First-principles data

Ni7Pt in P4/mmm / SevenNet-0 (machine-learned potential) / atomic volume 11.5 Å³ per atom
fcc cobalt / LDA / atomic volume 10.1 Å³ per atom; vs lab value: volume = 11.13 Å³/atom (diffraction)
Ca2Pt2GaSn3 in Cm / r2SCAN / formation energy from the elements -0.79 eV/atom
LaYAl2O6 in P4/mmm / AM05 / atomic volume 10.4 Å³ per atom
Na2MgGeS4 in I-42m / PBEsol / ρ 2.804 g cm⁻³ / average nearest-neighbour interatomic distance 2.452 angstrom / lattice constant a 7.148 angstrom / unit cell dimension c 6.285 angstrom / mean distance d_avg of the 10 nearest atoms from the Na site 3.092 angstrom
V4ZnC2As in P-6m2 / HSE06 / C33 312.2 GPa / C44 144.7 GPa / Poisson's ratio (Hill) 0.214 / polycrystalline longitudinal sound velocity 7.471 km/s / isotropic aggregate VS 4.505 km/s / elastic-constant Debye temperature TD 654.0 K
NbMoB2 in Amm2, in the CrMoB2 lattice / LDA / electronic DOS in a window of about ±0.2 eV centered on the Fermi energy 0.339 states/eV per atom / mean Fermi velocity ⟨vF⟩ 6.224 10⁵ m/s
AlGaNAs in Pmm2, Pmm2-type order, 22% pairs of dissimilar atoms / PET-OMAD-S (machine-learned potential) / formation energy from the elements -0.39 eV/atom
FeAuSb4 in P2/m / v2-sregTM / electronic DOS in a window of about ±0.2 eV centered on the Fermi energy 0.457 states/eV per atom
NpBr3 (neptunium tribromide) in P63/m, +1.6% isotropic strain within the (0001) plane / HSE03 / calculated band gap 2.96 eV
FeCoIn in P63/mmc / PBEsol / atomic volume 13.8 Å³ per atom
Pt2SiGe2 in R3m / PET-OMAD-S (machine-learned potential) (remark: without LO-TO splitting) / highest phonon wavenumber at q = 0 (without LO–TO splitting) 383 1/cm